DFT results

Within PBEsol, Rb2SBr4I2 in C2/m (remark: doubtful) is found to have an orientationally averaged effective hole mass (harmonic average) of 0.843 m_e.
In2BN2P in Imm2 was studied in r2SCAN (remark: doubtful: the gap is so narrow that the bands may be inverted), where its orientationally averaged effective hole mass (harmonic average) equals 0.115 m_e.
Within r2SCAN+SOC, V2CGe in R-3m is found to have an electronic DOS in a window of about ±0.2 eV centered on the Fermi energy of 0.905 states/eV per atom and an average v_F of 3.391 10⁵ m/s.
TaNb2VN4 in P3m1 was studied in r2SCAN, where its electronic DOS in a window of about ±0.2 eV centered on the Fermi energy equals 0.091 states/eV per atom.
Na2ZnSiSe4 in I-42m was studied in PBEsol+D4, where its formation energy from the elements equals -0.76 eV/atom.
Experimentally, RbCl (Fm-3m) has a Poisson's ratio of 0.297 (rock salt, 295 K, Hill average from single-crystal stiffnesses, ultrasonic pulse), a longitudinal speed of sound of 3.094 km/s (rock salt, 300 K, Hill average from single-crystal stiffnesses, ultrasonic pulse), a transverse speed of sound of 1.662 km/s (rock salt, 300 K, Hill average from single-crystal stiffnesses, ultrasonic pulse) and a Debye temperature of 168.9 K (from elastic constants, ultrasonic elastic constants at low temperature). rock-salt rubidium chloride in Fm-3m was studied in r2SCAN, where its isotropic Poisson ratio (VRH) equals 0.288, its longitudinal wave velocity of the polycrystalline aggregate equals 3.181 km/s, its S-wave velocity of the polycrystalline material equals 1.736 km/s and its elastic Debye temperature θ_D equals 174.4 K.
Within PBEsol, ScIn2AlN4 in Cmmm is found to have a frequency of the lowest Γ-point optical mode (negative values denote imaginary frequencies) of 104.6 1/cm.
Cu3Ni in I4/mmm (using the Cu3Al cell parameters) was studied in PBEsol, where its electronic DOS in a window of about ±0.2 eV centered on the Fermi energy equals 0.538 states/eV per atom, its average v_F equals 4.828 10⁵ m/s, its maximum site-projected spin moment equals 0.000 μB, its intraband plasma frequency ω_p (isotropic average) equals 5.811 eV, its Drude ħω_p (ab-plane component) equals 5.709 eV and its intraband plasma energy for polarisation parallel to the c axis equals 6.010 eV.
MgCu2InGaS5 in Cm was studied in PET-OMat-S (machine-learned potential), where its bulk modulus equals 65 GPa.
Z-phase TaCrN in P4/nmm was studied in PBEsol (remark: without LO-TO splitting), where its highest phonon wavenumber at q = 0 (without LO–TO splitting) equals 591 1/cm.
Within PBEsol, MgY3N in Pmmm is found to have an electronic DOS in a window of about ±0.2 eV centered on the Fermi energy of 0.785 states/eV per atom, a G_Hill of 38.74 GPa, a polycrystalline Young's modulus (Hill) of 96.18 GPa, an intraband plasma frequency ω_p (isotropic average) of 3.098 eV, an orientationally averaged ρλ figure of merit of 18.58 10⁻¹⁶ Ω m² and an isotropic Poisson ratio (VRH) of 0.241.
Within WC, GaBNSb in P3m1 (+3.6% biaxial strain in the (0001) plane) is found to have an electronic DOS in a window of about ±0.2 eV centered on the Fermi energy of 0.149 states/eV per atom.